According to r2SCANh, Li4CaP2 (R-3m) has a volume per atom of 16.6 Å3/atom.
According to r2SCAN, BaCo2Ge2 (I4/mmm) has a volume per atom of 20.2 Å3/atom.
According to r2SCANh, Rb2Sn2Te3 (P21/c) has a volume per atom of 41.5 Å3/atom.
According to r2SCAN+U, mcbirneyite (Cu3V2O8) has a volume per atom of 12.0 Å3/atom. When it is measured, the volume is 11.98 Å³/atom (diffraction).
According to HSE06, CaNbO4 (P21/c) has a volume per atom of 13.7 Å3/atom.
According to r2SCAN, Mn5Si (C2/m) has a volume per atom of 13.7 Å3/atom.
At the r2SCAN level, SrPdTl2 (Cmcm) shows a volume per atom of 25.9 Å3/atom. In the lab, it shows a volume of 25.20 Å³/atom (273 K, diffraction).
At the r2SCAN level, Ti2Rh5Sn (Pbam) shows a volume per atom of 14.8 Å3/atom.
At the r2SCAN+rVV10 level, La2ZrO5 (Pnma) shows a volume per atom of 16.4 Å3/atom.
At the r2SCAN level, Cu6ZnGa3 (P21/m) shows a volume per atom of 12.6 Å3/atom.
At the r2SCAN+rVV10 level, KZnAs (P4/nmm) shows a volume per atom of 23.7 Å3/atom. Experiment gives KZnAs (P63/mmc) a volume of 26.43 Å³/atom (diffraction).
According to r2SCAN, PtGa (P4/mmm) has a volume per atom of 14.8 Å3/atom.
According to r2SCAN, Y3In5O12 (Ia-3d) has a volume per atom of 13.7 Å3/atom.
According to r2SCANh, Ag8InAl7O16 (P1) has a volume per atom of 13.1 Å3/atom.
At the r2SCAN+rVV10 level, AgCuCdSiTeSe3 (P1) shows a volume per atom of 24.9 Å3/atom.
At the r2SCAN level, CsCu5S3 (Pmma) shows a volume per atom of 18.7 Å3/atom. Experiment gives CsCu5S3 (Pmma) a volume of 18.95 Å³/atom (300 K, diffraction).
At the r2SCAN level, ThAuAl2 (Cmcm) shows a volume per atom of 20.8 Å3/atom.
According to r2SCAN, LaBO3 (Pnma) has a volume per atom of 12.4 Å3/atom. Measurements on it find a volume of 12.52 Å³/atom (diffraction).
At the r2SCAN+rVV10 level, BaCu3Se3 (C2/m) shows a volume per atom of 21.2 Å3/atom.
According to vdW-DF3-opt2, Y2Cl3 (C2/m) has a volume per atom of 25.3 Å3/atom.
At the r2SCAN+U level, Ti3O5 (C2/m) shows a volume per atom of 11.2 Å3/atom. Experimentally, it has a volume of 10.93 Å³/atom (diffraction).
According to r2SCAN+rVV10, chalcopyrite MgSiP2 (I-42d) has a volume per atom of 20.7 Å3/atom. In experiments on it, the volume is 20.65 Å³/atom (diffraction).
At the r2SCAN level, CaBi2O4 (C2/c) shows a volume per atom of 17.7 Å3/atom.
At the r2SCAN level, Zr27Ti26GeC54 (P-1) shows a volume per atom of 11.6 Å3/atom.
At the r2SCAN+U level, In3VO6 (Ia-3) shows a volume per atom of 12.4 Å3/atom.
At the r2SCAN level, EuPd3O4 (Pm-3n) shows a volume per atom of 12.5 Å3/atom.
At the r2SCAN+rVV10 level, LiLa2Se3 (P-3m1) shows a volume per atom of 26.4 Å3/atom.
At the r2SCAN level, Sr2Pd2In (C2/c) shows a volume per atom of 25.7 Å3/atom. In the lab, it shows a volume of 25.54 Å³/atom (diffraction).
At the r2SCAN+rVV10 level, B3 BeSe shows a volume per atom of 17.1 Å3/atom.
At the r2SCAN level, MnFe3Ni6 (P21/m) shows a volume per atom of 11.2 Å3/atom.
According to HSE06, YCrTeO6 (P-31c) has a volume per atom of 12.2 Å3/atom.
At the r2SCAN+U level, Sr7Cu8MnO16 (I-4m2) shows a volume per atom of 12.9 Å3/atom.